First-principles data

chalcopyrite AgGaSe2 [I-42d, No. 122]
functional: WC
calculated smallest direct gap: 0.167 eV
experimental value: band gap = 1.7 eV (optical absorption edge)

cubic TaIrCuAl [F-43m, No. 216]
functional: r2SCAN
calculated smallest direct gap: 1.185 eV